Simulation summary

Crystal; Symmetry; System; Functional; Remark; Highest zone-center phonon [cm⁻¹]; observed
Rb2PtC2; P-3m1; keeping the Cs2PtC2 lattice; LDA; without LO-TO splitting; 1783; unstrained Rb2PtC2 (P-3m1): highest zone-centre phonon = 1833 cm⁻¹ (powder, Raman)